Calculated properties

r²SCAN+rVV10 gives Ba4Si3Br2 in #14 a volume per atom of 31.8 Å3/atom. Measurements on Ba4Si3Br2 (P21/c) find a volume of 31.82 Å³/atom (diffraction).
DFT-r2SCAN predicts that Hf6MoSb2 in #189 has a volume per atom of 21.3 Å3/atom.
DFT-r2SCAN predicts that BaNpTcO6 in #149 has a volume per atom of 16.4 Å3/atom.
r²SCAN+rVV10 gives LiYbBi in #186 a volume per atom of 24.6 Å3/atom.
DFT-r2SCAN gives NiGaAs in #216 a volume per atom of 15.3 Å3/atom.
DFT-r2SCAN gives CeNdN2 in R-3m a volume per atom of 16.6 Å3/atom.
r²SCAN+rVV10 gives SrGdAgTe2Se in #63 a volume per atom of 28.8 Å3/atom.
DFT-r2SCAN predicts that Ba6Sr3Zn in P21/m has a volume per atom of 57.3 Å3/atom.
r²SCAN+rVV10 gives Tl3MgIn3Br8 in #166 a volume per atom of 36.8 Å3/atom.
r²SCAN+rVV10 predicts that FrLiPbS2 in C2/m has a volume per atom of 31.2 Å3/atom.
r²SCAN+U predicts that YBiCr2O8 in #22 has a volume per atom of 13.7 Å3/atom.
DFT-r2SCAN gives KAl2O2(PO4) in #15 a volume per atom of 12.6 Å3/atom.